Calculated properties

MACE-MPA-0 (machine-learned potential) predicts that Cd1 S2 Se4 Zn5 in R3 has a V/N of 23.5 Å³/atom.
AM05 gives Al1 Ga1 In3 N6 Sc1 in Cm a V/N of 13.9 Å³/atom.
SevenNet-0 (machine-learned potential) gives hcp Au in P63/mmc a V/N of 18.2 Å³/atom. Experimentally, Au (P63/mmc) has a volume of 17.77 Å³/atom (diffraction).
MACE-MPA-0+D3(BJ) (machine-learned potential) gives Ge1 N2 O1 Si1 in Cc a V/N of 13.0 Å³/atom.
PBEsol gives GeC2Si3N8 in Pm a V/N of 9.3 Å³/atom.
LDA predicts that Nb1 O4 Ti1 in Cm has a V/N of 12.2 Å³/atom.
r²SCAN gives ordered Cd0.5Hg0.5Te in Cm a V/N of 35.4 Å³/atom.
r²SCAN predicts that marcasite-type iron diphosphide in Pnnm has a V/N of 12.5 Å³/atom.
PET-MAD-S 1.6 (machine-learned potential) predicts that InGaZnO4 in R3m has a V/N of 11.6 Å³/atom.
CHGNet 0.3.0 (machine-learned potential) predicts that α-sodium vanadium trioxide in C2/c has a V/N of 15.1 Å³/atom. In experiments on NaVO3 (Cc), the volume is 13.74 Å³/atom (diffraction).
r²SCAN predicts that fergusonite yttrium orthoniobate in C2/c has a V/N of 12.3 Å³/atom. Measurements on YNbO4 (C2/c) find a volume of 12.36 Å³/atom (diffraction).
SevenNet-l3i5 (machine-learned potential) gives silver bismuthate (AgBiO3) in R-3 a V/N of 15.4 Å³/atom. In experiments on it, the volume is 14.81 Å³/atom (diffraction).
r²SCAN predicts that Ge1 In2 O7 Si1 in Cm has a V/N of 12.5 Å³/atom.
PBEsol gives Sr2PrSbO6 in Fm-3m a V/N of 15.1 Å³/atom.
PBE gives rock-salt magnesium monosulfide in Fm-3m a V/N of 17.9 Å³/atom. In experiments on MgS (Fm-3m), the volume is 17.61 Å³/atom (diffraction).
MACE-MPA-0 (machine-learned potential) predicts that HfTa2O6 in I4/mmm has a V/N of 10.6 Å³/atom.
PET-OMat-S (machine-learned potential) predicts that Bi1 S1 Sb1 Te2 in Pm has a V/N of 34.2 Å³/atom.
SevenNet-0+D3(BJ) (machine-learned potential) predicts that I4 S1 Sb4 Se3 in Pm has a V/N of 32.3 Å³/atom.
MACE-MPA-0 (machine-learned potential) predicts that In2GaPSb2 in Imm2 has a V/N of 30.4 Å³/atom.
PBE gives Ir1 O4 Ti1 in P2_1/c a V/N of 9.9 Å³/atom.
PBE predicts that Ag6 As1 O8 P1 in P23 has a V/N of 14.7 Å³/atom.
PBEsol gives Al1 B2 Ga1 N4 in Cm a V/N of 8.3 Å³/atom.
EAM (force field) gives Fe2CoAu in Pmmm (remark: doubtful: it relaxed to a cell whose proportions differ from the given one's by over 8%) a V/N of 12.8 Å³/atom.
PBE gives Au1 Cu1 Na6 O4 in Cmmm a V/N of 18.0 Å³/atom.